rMS-RPBEl gives MgCaBa [I4mm, no. 107] a near-Fermi-level density of states (DOS, window half-width ≈ 0.2 eV) of 1.111 states/eV per atom and an average v_F of 3.241 10⁵ m/s. HSE06 hybrid DFT predicts that MoAs2 [P6_3/mmc, no. 194] has an atomic volume of 19 A^3/atom. In the lab, MoAs2 (C2) shows a volume of 16.77 Å³/atom (diffraction). HSE06 hybrid DFT predicts that Al2AuPt2Ru [P-4m2, no. 115] (same cell size and shape as RuPt2CuAl2) has a calculated electronic band gap of 0.0 eV. r2SCAN meta-GGA gives Cu2GaScS4 [I-42m] (on the lattice of Cu2GaAlS4) a lowest zone-center optical phonon frequency (negative if imaginary) of 57.44 1/cm, a one-third of the trace of the high-frequency dielectric tensor of 7.556 and a polarization-averaged long-wavelength refractive index of 2.749. r2SCAN meta-GGA predicts that BiSnCaBa [Pmmm, no. 47] has an atomic volume of 34 A^3/atom. DFT (PBEsol) gives RuTaBaAs2 [I-4m2, no. 119] a bulk modulus K of 89 GPa. r2SCAN meta-GGA predicts that Ta3Te [Pm-3n, no. 223] has an atomic volume of 18 A^3/atom. BLYP predicts that GaGeP [P3m1, no. 156] (+1.5% shear, axes [0001] and [11-20]) has an E(ε) − E(0) of 0.665 meV atom⁻¹ and a shear stress τ of 0.612 GPa. DFT (PBEsol) predicts that Ga2BP3 [I-4m2, no. 119] (same cell size and shape as Al2BP3) has a directionally averaged hole effective mass (harmonic mean) of 0.231 m0. HSE06 hybrid DFT predicts that MgRbCl3 [Pm-3m, no. 221] ((110) plane strained biaxially by +0.5%) has a calculated electronic band gap of 5.6 eV. DFT (PBEsol) predicts that Nb3Ru2Mo4 [P-3m1] (remark: doubtful) has a near-Fermi-level density of states (DOS, window half-width ≈ 0.2 eV) of 0.951 states/eV per atom. optB88-vdW gives AuLa2CaBa [P4/mmm, no. 123] (remark: without LO-TO splitting) a top zone-centre optical mode of 234 1/cm. TM predicts that Cd3MgTe4 [P3m1, no. 156] has a formation enthalpy of -0.5 eV atom⁻¹. HSE06 hybrid DFT predicts that InHfMg2 [P4/mmm, no. 123] has a Debye temperature derived from elastic moduli of 321.1 K. v2-sregTM predicts that AlGa [P-6m2] has a calculated electronic band gap of 0.0 eV. SevenNet-l3i5 (machine-learned potential) gives EuFeGe3 [I4mm] a formation enthalpy of -0.4 eV atom⁻¹.